Calculated properties

1. copper aluminum ditelluride (CuAlTe2) (Pm), at 1.5 GPa: DD-PBE0 calculated energy band gap 1.19 eV; vs observed: CuAlTe2 (I-42d) at ambient pressure: band gap 2.06 eV
2. GaB2NAs2 (P3m1): r2SCAN meta-GGA mean atomic volume 13.1 Å³/atom